Simulation summary

Formula; Space group; Case; Functional; Remark; Result; expt.
CaY2ZrP4; P2/m; Nb substituting for Zr, 1 in 4; DFT (r2SCAN); -; "lattice constant a 6.783 Å; lattice parameter b 3.934 Å; lattice parameter c 6.875 Å; average nearest-neighbor distance at the 6-coordinate dopant site 2.646 Å; volume change per atom -1.248 %"; -
Ni2Mo3O8; P63mc; Sb substituting for Ni (6-fold site), 1 in 4; DFT (r2SCAN); doubtful: the cells may differ in a second way, such as a distortion that only some of them made, so their differences needn't come from the stated change; maximum local spin moment 1.635 μ_B; -
KTlCl4; I41/a; (101) surface, 12.6 Å film; TPSS; -; electron affinity χ 4.34 eV; -
Y5PtAu4; P4/mmm; (101) surface, 13.9 Å film; HSE12s; -; density of states within about 0.2 eV of the Fermi energy 0.520 states/eV per atom; -
InGaAl3Sb5; P1; -; DD-RSH-CAM; -; "computed maximum gap around the Fermi energy 1.159 eV; computed occupied-unoccupied gap 1.159 eV"; -
Li3Al2GaO6; C2/m; -; DFT-PBEsol; -; average volume per atom 8.3 Å3/atom; -
In2AsSb (110); Pmc2_1; 7.7 Å thick; hybrid DFT (HSE06); -; computed band-gap energy 1.35 eV; InAs0.50Sb0.50 (alloy, zinc blende, F-43m): band gap = 0.11 eV (film, 5 K, magneto-infrared transmission)
Pb3CdSSe3; P1; neutral hydrogen at an interstitial site, 32-atom supercell, elemental reference states; hybrid DFT (HSE06); doubtful: it includes the strain energy of another functional's geometry; formation energy 1.31 eV; -
iron monoaluminide (001); Imma; 12.3 Å thick; DFT (r2SCAN); -; surface energy per unit area 1.70 J/m^2; -
Ca3FeN3 (010); Cmcm; 9.9 Å thick; DFT-PBEsol; -; magnetic moment per atom 0.40 μB per atom; -
Ni2CuIn2; -; thin (11-20)-oriented layer, with a thickness of about 8 Å, orientation given in the ordered crystal's own axes; HISS; -; computed band-gap energy 0.00 eV; -
Sr8Ag (100); I4/mmm; 6.8 Å thick; optB88-vdW; doubtful: it includes the strain energy of another functional's geometry; surface energy per unit area 0.39 J/m^2; -
GaAlAs2; Pm; neutral As interstitial, 48-atom cell; r2SCAN+rVV10; -; "computed maximum gap around the Fermi energy 0.748 eV; computed occupied-unoccupied gap 0.194 eV"; -
Ga2TeS; C2/m; sheet, 1 layer; r2SCAN+D3(BJ); -; electron affinity χ 4.01 eV; -
MgAgCl3 (11-20); R-3; 6.5 Å thick; DFT (r2SCAN); -; computed E_g (direct) 3.689 eV; -
Cd2SnSiAs4; I-42m; -; hybrid DFT (HSE06); -; density of states within about 0.4 eV of the Fermi energy 0.069 states/eV per atom; -